{"formula": "phenakite (Be2SiO4)", "experiment": "volume = 8.82 Å³/atom (diffraction)", "xc": "PET-MAD (a learned potential that was trained on r²SCAN), at its own relaxed structure and not DFT's", "average volume per atom [Å³ per atom]": 9}
{"formula": "Fe2Ge3", "sg": "P-4c2", "xc": "vdW-DF-cx", "average volume per atom [Å³ per atom]": 13}